We ran r²SCAN+U on Ba4MnTaO8 (Cmmm) and found that its calculated electronic band gap is 1.24 eV.
We ran r²SCAN+rVV10 on Ag4BaS3 (No. 123) and found that its E_form is -0.67 eV per atom.
When CaFe2O4 (No. 2) is calculated with r²SCAN+U, the density is 4.20 g/cc. Experiment gives CaFe2O4 (Pnma) a density of 4.68 g/cm³.
When Ba2NiO3 (No. 63) is calculated with PBE+U, the average volume per atom is 18.3 Å³ per atom.
When Y5Cu4Si4Br2 (P-3m1) is calculated with PBE, the average volume per atom is 22.2 Å³ per atom.
When C14 TaV2 is calculated with r2SCAN, the E_form is -0.14 eV per atom.
We ran r²SCAN+rVV10 on K2NiC2 (P-3m1) and found that its compression modulus is 41 GPa.
We ran G0W0@r²SCAN (with r²SCAN's spin-orbit coupling added) on TlAgHgTe2 (No. 36) and found that its calculated min. direct gap (G0W0, incl. SOC) is 1.65 eV and its calculated difference between the direct and fundamental band gaps (G0W0+SOC) is 0.32 eV.
We ran PBE on RhTiTe (No. 216) and found that its average volume per atom is 19.9 Å³ per atom.
When Pt3Bi (No. 221) is calculated with PBE, the density is 18.10 g/cc, the signed distance to the hull of all other phases (positive above) is 165 meV/atom, the cohesive energy is 4.76 eV per atom and the N(EF) is 0.85 per eV per atom.
We ran r2SCAN on Cu2Al3AsSe4 (No. 115) and found that its calculated direct band gap is 1.25 eV.
We ran HSE06 on CsSrI3 (No. 63) and found that its calculated electronic band gap is 4.77 eV.
We ran r2SCAN on GdIr2Be2 (I4/mmm) and found that its magnetization M is 0.00 μ_B/atom.
We ran PBE on LiGaGe (No. 186) and found that its average volume per atom is 17.7 Å³ per atom. As measured, it has a volume of 17.07 Å³/atom (diffraction).
We ran HSE06 on Li2Pt(OH)6 (No. 148) and found that its calculated electronic band gap is 4.65 eV.
We ran PBEsol on spinel MgIn2O4 (Fd-3m) and found that its average volume per atom is 12.8 Å³ per atom.
When perovskite BaUS3 is calculated with PBE, the E_form is -1.75 eV per atom.
When RbNbWO6 (No. 143) is calculated with r2SCAN, the magnetization M is 0.00 μ_B/atom.
When NaFeOSe (Pna21) is calculated with r2SCAN, the max. atomic moment is 3.33 μB, the net magnetization is 0.00 T and the energetic preference for ferromagnetism over the lowest-lying alternative ordering is -441 meV per magnetic atom.
When CaZnGa (P63/mmc) is calculated with r2SCAN, the compression modulus is 50 GPa.
We ran r2SCAN on BiGa3S6 (No. 146) and found that its average volume per atom is 25.3 Å³ per atom.
We ran r2SCAN on Si3PH6 (No. 199) and found that its magnetization M is 0.00 μ_B/atom.
When LaOBr (P4/nmm) is calculated with r2SCAN, the density is 5.95 g/cc, the signed distance to the hull of all other phases (positive above) is -161 meV/atom and the cohesive energy is 6.00 eV per atom. Experiment gives LaOBr (P4/nmm) a density of 6.11 g/cm³ (PbFCl type, X-ray density from lattice constants, X-ray diffraction).
We ran r²SCAN+U+rVV10 on α-NaMnO2 and found that its E_form is -2.05 eV per atom.
We ran r2SCAN on KCu2Mo2Cl9 (No. 1) and found that its magnetization M is 0.00 μ_B/atom.
We ran r2SCAN on LaMn4As12 (No. 204) and found that its calculated electronic band gap is 0.00 eV.
We ran a learned potential, which relaxed it where DFT didn't on ScZrGe (No. 189) and found that its relaxed volume (MLIP only) is 20.35 Å³ per atom, its formation energy E_f from a purely MLIP-based relaxation is -0.664 eV per atom and its ΔE_hull from MLFF-only structural relaxation is 128 meV/atom.
When ordered KW1.5Mo1.5Se3 (No. 174) is calculated with HSE06, the calculated electronic band gap is 0.61 eV.
When TiAs2SeS4 (C2) is calculated with vdW-DF-cx, the density is 3.87 g/cc and the signed distance to the hull of all other phases (positive above) is 58 meV/atom.
When Mn2FeCl6 (No. 18) is calculated with r²SCAN+U+rVV10, the calculated electronic band gap is 3.27 eV.
We ran r2SCAN on ScFe6Al6 (No. 71) and found that its density is 5.04 g/cc and its cohesive energy is 4.46 eV per atom.
When ordered NI0.5Br0.5O3 (No. 1) is calculated with rev-vdW-DF2, the density is 3.08 g/cc.